Calculated properties

Calculations on InGa5N6 (#8) with PBEsol yield a lattice parameter along the a axis of 11.98 Å, a lattice constant b of 3.233 Å, a c-axis lattice parameter of 7.707 Å, a volumetric mass density of 6.312 g cm⁻³, a mean nearest-neighbour distance of 1.955 Å and an interaxial angle β in the conventional cell of 105.2 deg. Calculations on TiSi2O6 (C2) with PBE0 yield a calculated smallest valence-to-conduction band gap at the same k-point of 6.734 eV. Calculations on MgSnO2 (#99) (at 2 GPa) with PBEsol+U+D3(BJ) yield an atomic volume of 15.1 Å^3/atom. With PBEsol, we obtain for Zr3TaC4 (#221) an atomic volume of 12.2 Å^3/atom. With LDA, we obtain for BiBr3 (#176) a calculated band gap E_g of 2.54 eV. Calculations on InGa2AlO6 (#146) with PBE yield a θ_D^el of 572.2 K. With HSE06@PBE, we obtain for monoclinic NaOH (#11) a calculated smallest valence-to-conduction band gap at the same k-point of 4.581 eV. Calculations on SnSi3C4 (#156) (+1.5% biaxial strain in the (0001) plane) with PET-MAD-S 1.6 (machine-learned potential) yield an atomic volume of 12.1 Å^3/atom. Calculations on Ba2FeTaO6 (P4/mmm) with revPBE yield a near-Fermi-level density of states (DOS, window half-width ≈ 0.2 eV) of 0.222 states/eV per atom, a spin polarisation near the Fermi level of -61.61 % and a max. atomic spin moment m_s of 3.409 μB. When PbSnS2 (Pnma) is measured, the optical gap is 1.05 eV. Calculations on PbSnS2 (#26) with PBEsol yield a calculated band gap E_g of 0.77 eV. In experiments on unstrained LiMnO2 (Pmmn), the ordered moment is 3.69 μB (for Mn, 11 K, neutron powder diffraction). Calculations on LiMnO2 (P-1) (-4.5% biaxial strain in the (001) plane) with PBE yield a m_h* (harmonic average over directions) of 2.180 mₑ, a max. atomic spin moment m_s of 3.411 μB, an elastic strain energy of 36.52 meV/atom and a mean biaxial stress (tension positive) of -14.07 GPa. With PBEsol, we obtain for CaMgTe2Se8 (I-4) (at 8 GPa) a lattice parameter along the a axis of 6.115 Å, a c-axis lattice parameter of 14.65 Å, a volumetric mass density of 5.769 g cm⁻³, a mean nearest-neighbour distance of 2.623 Å, a shortest bond length from Se to its first coordination sphere of 2.598 Å and a maximum first-shell Se–neighbour separation r_max of 3.219 Å. When LaGaO3 (perovskite, Pnma) is measured, the density is 7.208 g/cm³ (from unit-cell volume). With PBEsol, we obtain for cubic LaGaO3 a lattice parameter along the a axis of 3.866 Å, a volumetric mass density of 7.374 g cm⁻³ and a mean nearest-neighbour distance of 2.093 Å. Calculations on Ga2SeS (P63mc) (+0.75% biaxial strain in the (0001) plane) with revPBE+D3 yield an average electron effective mass of 0.15 mₑ. With PBEsol, we obtain for an atomically thin sheet of SnBr2 an IP of 6.37 eV. With PBE, we obtain for MnFePdNi5 (#38) (-1.5% biaxial strain in the (001) plane) a near-Fermi-level density of states (DOS, window half-width ≈ 0.2 eV) of 0.707 states/eV per atom, a spin polarisation near the Fermi level of -44.91 %, a max. atomic spin moment m_s of 3.428 μB, an elastic strain energy of 4.312 meV/atom and a mean biaxial stress (tension positive) of -3.943 GPa. Calculations on KNi2PBr (#107) (at 2 GPa) with TPSS yield a calculated band gap E_g of 0.00 eV. Calculations on Al5B2As7 (#160) with PET-OMAD-S (machine-learned potential) (remark: without LO-TO splitting) yield a maximum zone-center phonon frequency (no LO-TO splitting) of 618 1/cm. With PBEsol, we obtain for SiO2 (Ima2) (+1.5% biaxial strain in the (001) plane, other dimensions held) an elastic strain energy of 2.769 meV/atom and a mean biaxial stress (tension positive) of 1.863 GPa. With r2SCAN, we obtain for Ge2Ga2Te5 (#164) (+3% biaxial strain in the (0001) plane) (remark: doubtful) a near-Fermi-level density of states (DOS, window half-width ≈ 0.2 eV) of 0.322 states/eV per atom. Calculations on CuAu-ordered GaAlN2 (P-4m2) (+3% uniaxial strain along [001], other dimensions held) with PBE yield an elastic strain energy of 7.988 meV/atom and a uniaxial normal stress (compression negative) of 7.747 GPa. In the lab, unstrained BaZrO3 (cubic perovskite, Pm-3m) shows a band gap of 5.3 eV. Calculations on cubic BaZrO3 (Pm-3m) (+2.4% uniaxial strain along [111]) with GW (G₀W₀@LDA) yield a calculated band gap E_g of 4.76 eV. With SevenNet-0 (machine-learned potential), we obtain for Bi4AsO4I (#12) (+1.5% uniaxial strain along [001]) an atomic volume of 20.8 Å^3/atom. With LDA, we obtain for ZrS2 (#14) an atomic volume of 19.2 Å^3/atom.